AuRb4I2Cl (P-1) by DFT (PBEsol) (remark: doubtful) => directional harmonic mean hole mass ⟨1/mh*⟩⁻¹ 2.526 m_e
Zn2Cs2SbP (P-6m2), P-6m2 ordering, 0% unlike pairs by r2SCAN meta-GGA => unit-cell edge length a 4.363 Å, lattice parameter c 11.89 Å, D_calc 4.652 g/cm³, avg. NN distance rNN 2.949 Å
Y3Tl (Pm-3m), +1.5% biaxial strain in the (111) plane, other dimensions held by DFT (PBEsol) => density of states within about 0.2 eV of the Fermi energy 1.466 states/eV per atom, average vF 2.312 10⁵ m/s, E_strained − E_unstrained 4.857 meV per atom, half-trace of the in-plane stress tensor (compression negative) 1.737 GPa
Co13Ti3 (P-6m2) by MACE-MPA-0 (machine-learned potential) => B0 174 GPa
Rh5Fe2Si (Pbam) by HSE06 hybrid DFT => density of states within about 0.4 eV of the Fermi energy 0.310 states/eV per atom, electron spin polarization in an energy window around EF -2.41 %, largest local magnetic moment (spin contribution) 3.696 Bohr magnetons
Ti3C2 (R-3m), at 5 GPa by PET-MAD-S 1.6 (machine-learned potential) => average volume per atom 12 Å^3/atom
Ti2ScN (R-3m) by DFT (PBEsol) (remark: without LO-TO splitting) => highest phonon wavenumber at q = 0 (without LO–TO splitting) 567 1/cm
CdCu2GeS3Se (Cm) by r2SCAN meta-GGA => Debye temperature from elastic constants 292.8 K
V4HfC4P (I4/mmm) by r2SCAN meta-GGA => density of states within about 0.2 eV of the Fermi energy 0.675 states/eV per atom
barium zirconium oxide (BaZrO3) (I4/mcm), applied [100]–[001] shear of +4.5% by rigid-ion Morse (force field) (remark: doubtful) => E_strained − E_unstrained 7.744 meV per atom, shear stress 3.734 GPa
GaAl4B3P8 (Cm) by DFT (PBEsol) => directional harmonic mean hole mass ⟨1/mh*⟩⁻¹ 0.335 m_e
Pb4S2SeTe (R3m) by PET-OMat-S (machine-learned potential) => average volume per atom 30 Å^3/atom
14H-carborundum (P3m1) by r2SCAN+D3(BJ) => formation energy per atom -0.4 eV/atom [experiment: SiC (F-43m): formation enthalpy -73.1 kJ/mol (give or take 0.033, at 298 K)]
AuLiH2 (R-3m) by SevenNet-0 (machine-learned potential) (remark: without LO-TO splitting) => highest phonon wavenumber at q = 0 (without LO–TO splitting) 1959 1/cm
Be2CsI5 (C2) by AM05 (remark: doubtful: it includes the strain energy of another functional's geometry) => formation energy per atom -0.9 eV/atom
TaCo6Ti5 (Cmmm), at 20 GPa by r2SCAN meta-GGA => magnetic moment 0.5 μB/atom
PbCs2Br4 (C2/m) by r2SCAN meta-GGA => formation energy per atom -1.8 eV/atom
Mn3Hf5 (P4/mmm) by r2SCAN meta-GGA (remark: doubtful: a missing or small moment may come from starting with too little spin, or none) => formation energy per atom 0.0 eV/atom
Ba4C2N4Br2ICl (P1) by HSE06+BSE => binding energy of the lowest zero-momentum exciton 1.270 eV, spectral position of the lowest-energy bright exciton 4.180 eV, index of refraction n at a wavelength of 589 nm accounting for electron-hole attraction 1.943
FeLuSi (I4/mmm) by PET-OMat-S (machine-learned potential) => G_VRH 59.36 GPa, Young's modulus E in the Hill approximation 149.0 GPa, total-energy difference E − E_Pnma 13.06 meV per atom, Hill-averaged Poisson ratio 0.255, longitudinal wave speed cL in a polycrystal 4.612 km/s, vt (polycrystal) 2.643 km/s
C20H10N2 (P-1), at 6 GPa by r2SCAN+D3(BJ) (remark: without LO-TO splitting) => highest phonon wavenumber at q = 0 (without LO–TO splitting) 3291 1/cm
CoNi2 (C2/m) by DFT (PBEsol) => density of states within about 0.2 eV of the Fermi energy 1.069 states/eV per atom, electron spin polarization in an energy window around EF -71.02 %, largest local magnetic moment (spin contribution) 1.661 Bohr magnetons
Ag4Mg5Tl (P4/mmm), +4.5% biaxial strain in the (001) plane by HSE06 hybrid DFT => calculated electronic band gap 0.0 eV
InCdLi2 (F-43m) by MACE-MPA-0 (machine-learned potential) => formation energy per atom -0.3 eV/atom
C16H4F6P2O2 (P-1) by r2SCAN+D3(BJ) => D_calc 1.897 g/cm³, avg. NN distance rNN 1.305 Å, unit cell dimension b 6.095 Å, lattice parameter c 15.75 Å, mean O-site bond distance (CN = 2) 1.359 Å
Cd4SSe2Te (Pmm2), at 2 GPa by DFT (PBEsol) => average volume per atom 28 Å^3/atom
ordered W0.5Mo0.5O3, freestanding sheet by LDA+SOC (remark: doubtful) => E_vac − E_CBM 7.0 eV
NiAl3S6 (R-3), keeping the V3NiS6 lattice by DFT (PBEsol) => magnetic moment 0.1 μB/atom
C3H9IPb (P2_1/m) by rVV10 => average electron effective mass 0.66 m_e
Mn2Tl14O9 (P3) by PBE+U => magnetic moment 0.0 μB/atom
Ir6FeHf (Fm-3m) by SevenNet-0 (machine-learned potential) (remark: not the ground state) => longitudinal wave speed cL in a polycrystal 4.588 km/s, vt (polycrystal) 1.997 km/s, Debye temperature from elastic constants 273.7 K
ScB6As7 (R3) by DFT (PBEsol) => formation energy per atom 0.1 eV/atom